DFT results

PBEsol run on N2 Nb1 Zr1 (Pmma, No. 51) finished: density of electronic states g(E) within roughly 0.4 eV on either side of the Fermi level = 0.395 states/eV per atom
PBEsol0 run on HfO2 (C2/m) finished: calculated electronic band gap = 7.29 eV [experiment: HfO2 (phase not stated): band gap 5.55 eV]
PBE run on InBAsSb (P3m1) finished: average volume per atom = 23.7 A^3/atom
PBEsol run on Sc2TaNbO8 (P2), -2.4% uniaxial strain along [100] finished: calculated electronic band gap = 3.67 eV
HSE06 run on O4 Ti1 Zr1 (Cm, No. 8), +1.6% uniaxial strain along [010] finished: calculated smallest direct gap = 4.796 eV [experiment: unstrained O4 Ti1 Zr1 (alloy, Pbcn): band gap 3.65 eV (diffuse reflectance at room temperature)]
LDA run on 1T-PtSe2 (P-3m1, No. 164) finished: enthalpy of formation = -0.42 eV per atom
PBE run on Al1 Cu3 Fe1 Pd3 (P-4m2, No. 115) finished: density of electronic states g(E) within roughly 0.2 eV on either side of the Fermi level = 0.593 states/eV per atom, spin polarization near E_F = -60.15 %, highest spin magnetic moment among all atomic sites = 3.135 μB
PBE0@PBE run on Li1 Na1 Nb2 O6 (R3, No. 146) finished: calculated electronic band gap = 5.83 eV
revPBE run on B1 C1 In2 W2 (Amm2, No. 38), on the lattice of W2Al2BC finished: density of electronic states g(E) within roughly 0.2 eV on either side of the Fermi level = 0.343 states/eV per atom
PBEsol run on orthorhombic NiGe (Pnma, No. 62), -2.4% biaxial strain in the (100) plane finished: average volume per atom = 12.9 A^3/atom [experiment: unstrained NiGe (Pnma): volume 13.40 Å³/atom (diffraction)]
PET-OMat-S (machine-learned potential) run on defect chalcopyrite HgAl2S4 finished: enthalpy of formation = -0.83 eV per atom
rSCAN run on Al3 As6 B2 Ga1 (Cm, No. 8), -1.5% biaxial strain in the (001) plane finished: directional harmonic mean hole mass ⟨1/m_h*⟩⁻¹ = 0.251 mₑ
r2SCAN run on Ba2 O6 Ta1 Ti1 (P4/mmm, No. 123), -2% biaxial strain in the (110) plane finished: density of electronic states g(E) within roughly 0.2 eV on either side of the Fermi level = 0.218 states/eV per atom
LDA run on In3 Ni1 (P6_3/mmc, No. 194) finished: density of electronic states g(E) within roughly 0.2 eV on either side of the Fermi level = 0.477 states/eV per atom, relative total energy (Immm phase taken as zero) = 164.9 meV atom⁻¹
r2SCAN run on Al1 B1 N2 (P-6m2, No. 187) (remark: doubtful: it includes the strain energy of another functional's geometry) finished: enthalpy of formation = -0.59 eV per atom
LDA run on alpha-Ge3N4, +4.5% biaxial strain in the (0001) plane, other dimensions held finished: conduction-band effective mass = 0.20 mₑ
PET-OMat-S (machine-learned potential) run on FeCoB (Ima2), +1.5% biaxial strain in the (001) plane, other dimensions held finished: elastic strain energy = 6.896 meV atom⁻¹, mean in-plane stress σ_∥ (positive = tensile) = 7.922 GPa
PBEsol run on Re3O4 (R-3m), at 3 GPa finished: a = 5.152 Å, lattice parameter c = 18.70 Å, ρ_calc = 14.43 g/cc, ⟨d_NN⟩ = 2.045 Å, smallest first-neighbour distance of oxygen = 1.976 Å, longest O bond length in the first coordination shell = 2.156 Å
LDA run on CoBr2 (P-3m1) finished: net spin moment = 0.99 μB per atom
PBE run on zinc-blende GaN (F-43m), on the lattice of AlN finished: low-frequency dielectric constant = 9.4 [experiment: unstrained GaN (zincblende, F-43m): static permittivity 9.3]
PBEsol run on CuAl2-type CrSb2 (I4/mcm, No. 140), no spin finished: density of electronic states g(E) within roughly 0.4 eV on either side of the Fermi level = 1.101 states/eV per atom, E − E(FM start) = 145.9 meV per Cr atom
PBEsol run on Ba2 Hf1 O6 Pb1 (P4/mmm, No. 123) finished: ρ_calc = 8.377 g/cc, ⟨d_NN⟩ = 2.260 Å, a = 4.220 Å, lattice parameter c = 8.420 Å, average Hf-site bond length (6 nearest neighbors) = 2.087 Å
PBE run on MgCuO2 (P3m1) finished: density of electronic states g(E) within roughly 0.2 eV on either side of the Fermi level = 0.601 states/eV per atom, spin polarization near E_F = -38.36 %, highest spin magnetic moment among all atomic sites = 0.467 μB
LDA run on In1 O7 Sc1 Si1 Ti1 (P1, No. 1) finished: directional harmonic mean hole mass ⟨1/m_h*⟩⁻¹ = 1.628 mₑ